Calculated properties

Calculations on the (001) surface of rock-salt PbTe (Fm-3m) (9.7 Å film) with PBE yield an electron affinity of 3.8 eV. When PbTe (Fm-3m) is measured, the electron affinity is 4.6 eV (photoemission).
With HSE06@PBE, we obtain for a (100)-oriented surface of ordered GaP₀.₄As₀.₆ (Imm2, #44) (t_film = 7.9 Å) an electron affinity of 3.7 eV.
Calculations on a (112̄0)-oriented surface of ordered Al₀.₅In₀.₅N (R3m, #160) (t_film = 8.2 Å) with PBEsol yield an electron affinity of 4.4 eV.
With PBEsol, we obtain for a (110)-oriented surface of chalcopyrite CuInSe₂ (t_film = 6.1 Å) an electron affinity of 4.5 eV. In experiments on CuInSe2 (I-42d), the electron affinity is 4.58 eV.
Calculations on an ultrathin sheet of BiSbTe₃ (P2/m, #10) (2 ML) with optB88-vdW yield an electron affinity of 4.4 eV.
Calculations on a (010)-oriented surface of Tl₃AsSe₂S (Cm, #8) (t_film = 9.6 Å) with r2SCAN yield an electron affinity of 3.2 eV.
Calculations on a (112̄0)-oriented surface of ordered PbS₀.₆Te₀.₄ (R3̄m, #166) (t_film = 8.6 Å) with PBEsol yield an electron affinity of 3.6 eV.
With PBE+D3(BJ), we obtain for a (112̄0)-oriented surface of InB₃P₂Sb₂ (R3m, #160) (t_film = 9.3 Å) an electron affinity of 4.3 eV.
With r2SCAN, we obtain for a (110)-oriented surface of ordered Sc₀.₅Al₀.₅N (P4/mmm, #123) (t_film = 8.6 Å) an electron affinity of 1.9 eV.
Calculations on the (010) surface of Ge2N2O (Cmc21) (8.7 Å film) with PBEsol yield an electron affinity of 4.9 eV.
With revPBE, we obtain for a (110)-oriented surface of InSb-I (t_film = 13.8 Å) an electron affinity of 3.6 eV. When it is measured, the electron affinity is 4.59 eV (single crystal, (110) face, photoelectric threshold minus gap).
With PBEsol, we obtain for a (112̄0)-oriented surface of CdHg₂Te₃ (P3m1, #156) (t_film = 6.9 Å) an electron affinity of 4.0 eV.
With HSE06, we obtain for the (100) surface of Si3Ge2Sn (Imm2) (8.1 Å film, hydrogen-capped) an electron affinity of 3.3 eV.
With rev-vdW-DF2, we obtain for a sheet of WMoTe4 (Cm) (1 layer) an electron affinity of 3.6 eV.
With PBE+D3(BJ), we obtain for a (110)-oriented surface of zincblende GaP (F4̄3m, #216) (t_film = 17.3 Å) an electron affinity of 4.2 eV. When it is measured, the electron affinity is 3.74 eV ((110) face, photoemission ionisation energy less the band gap).
With r2SCAN, we obtain for a (010)-oriented surface of Li₃Al₂GaO₆ (C2/m, #12) (t_film = 8.5 Å) an electron affinity of 2.2 eV.
Calculations on a (112̄0)-oriented surface of Rb₂PdC₂ (P3̄m1, #164) (t_film = 8.0 Å) with HSE06@PBE yield an electron affinity of 1.8 eV.
Calculations on a (110)-oriented surface of sphalerite-type CdTe (t_film = 13.8 Å) with HSE06@PBE yield an electron affinity of 3.7 eV. Experiment gives CdTe (F-43m) an electron affinity of 4.28 eV (p-type).
Calculations on a (112̄0)-oriented surface of wurtzite ZnO (P6₃mc, #186) (t_film = 8.2 Å) with LDA yield an electron affinity of 5.2 eV. Experiment gives the (11-20) surface of ZnO (P63mc) an electron affinity of 4.38 eV ((11-20) face).
With r2SCAN+rVV10, we obtain for an ultrathin sheet of Ge₂BiSb₃Te₈ (Cm, #8) (1 layer thick) (remark: doubtful) an electron affinity of 4.1 eV.
Calculations on an ultrathin sheet of Sb₂STe₂ (R3m, #160) (1 layer thick) with r2SCAN+D3(BJ) (remark: doubtful) yield an electron affinity of 4.9 eV.
Calculations on an ultrathin sheet of P-AuBr (4 ML) with LDA yield an electron affinity of 4.0 eV.
With r2SCAN, we obtain for a (0001)-oriented surface of Si₃As₃N (P6₃/m, #176) (t_film = 5.7 Å) an electron affinity of 4.4 eV.
With PBEsol, we obtain for a (001)-oriented surface of cubic Na₃SbSe₄ (I4̄3m, #217) (t_film = 18.5 Å) an electron affinity of 4.6 eV.
With TPSS, we obtain for an ultrathin sheet of WMoSO₃ (remark: doubtful) an electron affinity of 4.0 eV.
Calculations on the (100) surface of Hg2MgSeTe2 (I-4m2) (9.2 Å film) with PBEsol+D3(BJ) yield an electron affinity of 4.5 eV.
With vdW-DF, we obtain for a (112̄0)-oriented surface of AlGaMgO₄ (R3m, #160) (t_film = 7.9 Å) an electron affinity of 3.3 eV.
Calculations on the (11-20) surface of La2WO6 (R-3) (12.8 Å film) with r2SCAN yield an electron affinity of 2.7 eV.
With PBEsol, we obtain for a (100)-oriented surface of Ga₃P₂As (Imm2, #44) (t_film = 5.8 Å) an electron affinity of 5.0 eV.
Calculations on a (110)-oriented surface of SnSe₂ (I4̄2d, #122) (t_film = 22.3 Å) with HSE06@PBE yield an electron affinity of 4.8 eV. In the lab, SnSe2 (P-3m1) shows an electron affinity of 5.18 eV (n-type).
With HSE06+D3(BJ), we obtain for the (100) surface of GaAl4Sb5 (Imm2) (8.7 Å film) an electron affinity of 4.0 eV.
With PBE+D3(BJ), we obtain for the (11-20) surface of GaAlNP (R3m) (7.1 Å film) an electron affinity of 4.4 eV.